First-principles data

Compound; Symmetry; System; measured; Method; Ionization energy [eV]
(112̄0)-oriented GaAlB₂N₄ surface; No. 156; 4.3 Å thick; -; AM05; 4.9
Ge₂Sc₂Se₅; No. 164; free-standing 2D crystal, thickness 1 layer; -; rev-vdW-DF2; 6.1
cadmium sulphide; -; thin (110)-oriented layer, around 10 Å in thickness; -; GGA-PBE; 5.9
beta-Sn3N4; P63/m; (0001) surface, 3.5 Å film; Sn3N4 (Fd-3m): ionisation energy = 5.9 eV (film); r²SCAN; 6.3